Compound	Space group	System	Functional	Remark	Result	expt.
MgAgInAl	Cm	-	PBEsol+D3	doubtful: it includes the strain energy of another functional's geometry	enthalpy of formation -0.09 eV atom⁻¹	-
KHS	P21/m	-	evGW0@r²SCAN	-	computed band gap 6.23 eV	-
orthorhombic C4 Hf1 Si3	#38	-	LC-ωPBE	-	computed band gap 6.75 eV	-
tetragonal K2 Mg1 S4 Sn1	#121	-	r2SCAN meta-GGA	-	enthalpy of formation -1.26 eV atom⁻¹	-
A15 Nb3Pt	#223	-	PBEsol+DMFT	-	maximum PM-phase persistent d-shell moment 0.168 μB; largest unscreened (instantaneous) d-shell local moment 1.738 μB; effective mass enhancement 1.130	-
tetragonal Al4 As3 In1 N2	#119	-	rVV10	-	density of electronic states g(E) within roughly 0.2 eV on either side of the Fermi level 0.127 states/eV per atom	-
Cs3RbNa2Sb2	P3m1	-	GGA-PBEsol	-	polycrystalline shear modulus in the Voigt-Reuss-Hill approximation 7.63 GPa; Hill Young's modulus EH 18.94 GPa; C11 25.22 GPa; C12 8.55 GPa; C13 7.06 GPa	-
orthorhombic B2 N1 P1	#26	biaxially strained by -2.4% in the (100) plane	GAM	-	cell volume per atom 8.3 Å^3/atom	-
Sr2Ag6AlGa3	P-6m2	-	HSE06 hybrid DFT	-	cell volume per atom 21.2 Å^3/atom	-
tetragonal Pb3 Te5 Zn2	#119	lattice parameters set to Zn2Hg3Te5 values	r2SCAN meta-GGA	without LO-TO splitting	highest-frequency Γ mode without LO–TO splitting 221 cm⁻¹	-
cubic Co1 Fe1 Mo1 Si1	#216	-	GGA-PBEsol	without LO-TO splitting	highest-frequency Γ mode without LO–TO splitting 300 cm⁻¹	-
tetragonal Al1 Ge5 Ni4 Ru2	#139	-	SevenNet-0 (machine-learned potential)	-	enthalpy of formation -0.24 eV atom⁻¹	-
monoclinic Al1 Na1 Se2	#5	uniaxial strain ε = -2.4% along [010]	HSE06 hybrid DFT	-	computed Eg (direct) 3.791 eV	-
orthorhombic Ca2 Cd1 S1 Te2	#71	-	GGA-PBEsol	-	electron effective mass 0.62 mₑ	-
cubic Rh2 Sb1	#225	-	DFT-LDA	-	cell volume per atom 17.4 Å^3/atom	Rh2 Sb1 (Pnma): volume = 15.89 Å³/atom (diffraction)
PtPd2	P-3m1	-	OFR2	-	density of electronic states g(E) within roughly 0.2 eV on either side of the Fermi level 1.938 states/eV per atom; average electron speed at the Fermi level 3.034 10⁵ m/s	-
Ti2In	Cmcm	-	GGA-PBEsol	-	lowest ω_opt(Γ) (< 0 if imaginary) 28.99 cm⁻¹	-
orthorhombic Cu2 Eu2 In1	#71	-	r2SCAN meta-GGA	-	K0 50 GPa	-
tetragonal BaS2 (barium disulfide)	#140	biaxially strained by +1% in the (001) plane	HSE06 hybrid DFT	-	computed band gap 2.36 eV	BaS2 (C2/c): band gap = 2.72 eV (nanostructure, diffuse reflectance)
Cu3Ag	P-6m2	-	TM	doubtful: the cell isn't fully relaxed	density of electronic states g(E) within roughly 0.2 eV on either side of the Fermi level 0.315 states/eV per atom; average electron speed at the Fermi level 10.36 10⁵ m/s	-
monoclinic Al2 Au2 S1 Se3	#5	-	GGA-PBEsol	-	cell volume per atom 22.4 Å^3/atom	-
trigonal Hf4 S6 Se4 V1	#156	-	r²SCAN+D3(BJ)	-	cell volume per atom 22.6 Å^3/atom	-
LaLuAg2Cu2Zn6	Imm2	-0.8% biaxial strain in the (010) plane	SevenNet-l3i5 (machine-learned potential)	-	cell volume per atom 17.7 Å^3/atom	-
tetragonal Cr1 Ti5	#123	-	GGA-PBEsol	-	density of electronic states g(E) within roughly 0.2 eV on either side of the Fermi level 1.725 states/eV per atom; polycrystalline shear modulus in the Voigt-Reuss-Hill approximation 28.94 GPa; Hill Young's modulus EH 80.62 GPa; C11 203.0 GPa; C12 87.54 GPa; C13 102.5 GPa	-